zinc-blende SiGe (space group F-43m) | HSE06 hybrid DFT | calculated smallest direct gap 2.310 eV
rhombohedral Al1 As1 Ga1 Sb1 (space group R3m) | PET-OMAD-S (machine-learned potential) | mean atomic volume 26 Å^3/atom
Rb2PtF6 (space group P-3m1) | DFT (PBEsol) | calculated smallest direct gap 2.508 eV
orthorhombic Al4 As3 Sb1 (space group Amm2) | mBJ | hole conductivity effective mass (directional harmonic mean) 0.281 m_e
tetragonal O8 Si2 Ta1 Y1 (space group I$\bar{4}$m2), under uniaxial strain of +1% in the [100] direction | DFT (PBE) | mean atomic volume 11 Å^3/atom
monoclinic Ge3 N8 Si1 Sn2 (space group Cm) | AM05 | mean atomic volume 11 Å^3/atom
ReTaAs3 (space group Cm) | r2SCAN+rVV10 | average DOS within approximately ±0.2 eV of the Fermi level 0.326 states/eV per atom
rhombohedral Cd5 S3 Se2 (space group R3m), +3% biaxial strain parallel to (0001), zero out-of-plane strain | HSEsol | calculated band-gap energy 1.5 eV
wurtzite LiBr | GW (G₀W₀@PBE) | calculated smallest direct gap 7.353 eV [observed: LiBr (Fm-3m): band gap 7.6 eV]
rhombohedral Ge3 N8 Si3 (space group R3), under uniaxial strain of +4.5% in the [0001] direction | r2SCAN meta-GGA | calculated band-gap energy 3.0 eV
BP, sheet | RPBE | mean in-plane stiffness (2D Young's modulus) 131.1 N/m
2H-SiC, initialized in the wurtzite phase | r2SCAN meta-GGA (remark: doubtful: it includes the strain energy of another functional's geometry) | ΔE relative to P3m1 3.87 meV/atom
LiNbO3 (space group P21/c), +3% uniaxial strain along [010] | optB88-vdW | calculated smallest direct gap 3.344 eV [observed: unstrained LiNbO3 (R3c): smallest direct gap 3.8 eV (single crystal, optical absorption)]
rhombohedral Mg1 O2 Zn1 (space group R$\bar{3}$m) | DFT-LDA | calculated smallest direct gap 3.194 eV [observed: Mg1 O2 Zn1 (alloy, P63mc): band gap 4.5 eV (film)]
rhombohedral Mg3 O4 Zn1 (space group R$\bar{3}$m), under uniaxial strain of -1% in the [11$\bar{2}$0] direction | DFT (PBE) | lowest Γ-point phonon frequency excluding acoustic modes (imaginary reported as negative) 110.4 1/cm
trigonal C1 N2 Zr3 (space group P$\bar{3}$m1), under uniaxial strain of +2.25% in the [1$\bar{1}$00] direction | DFT (PBEsol) | mean transverse strain ε$_{trans}$ -0.524 %
orthorhombic Ge1 O4 Si1 (space group Cmmm), under uniaxial strain of +0.8% in the [100] direction | DFT (PBEsol) | unit-cell edge length a 6.111 angstrom | b lattice parameter 6.134 angstrom | lattice parameter c 2.777 angstrom | ρ 5.255 g/cc | average distance from each atom to its closest neighbor 1.813 angstrom | shortest center-to-vertex distance in the Si coordination polyhedron 1.796 angstrom
cubic Au4 In1 Sb1 (space group F$\bar{4}$3m), under 4 GPa pressure | SevenNet-0 (machine-learned potential) | mean atomic volume 20 Å^3/atom
monoclinic B1 N2 Sc1 (space group Cm), (100) in-plane biaxial strain of +2.4% | DFT (PBEsol) | E(ε) − E(0) 13.68 meV/atom | mean biaxial stress (tension positive) 9.333 GPa
rhombohedral As8 Ge3 Sn3 (space group R3) | DFT (PBE) | unit-cell edge length a 12.70 angstrom | lattice parameter c 7.854 angstrom | ρ 5.332 g/cc | average distance from each atom to its closest neighbor 2.546 angstrom | shortest center-to-vertex distance in the Ge coordination polyhedron 2.489 angstrom | longest Ge–X distance (X = first-shell neighbor) 2.545 angstrom
rhombohedral C1 Hf1 N1 Ti1 (space group R3m) | r2SCAN meta-GGA | ΔH$_{f}$ -1.6 eV per atom
monoclinic Al1 Mg1 (space group P2/m), under uniaxial strain of +0.5% in the [001] direction | SevenNet-0 (machine-learned potential) | mean atomic volume 20 Å^3/atom
monoclinic Mn1 Na1 O8 Sn3 (space group Cm) | PBE+U | largest local magnetic moment (spin contribution) 3.880 Bohr magnetons
Li2HgSi2O6 (space group R-3) | DFT-LDA (remark: doubtful: it includes the strain energy of another functional's geometry) | ΔH$_{f}$ -2.1 eV per atom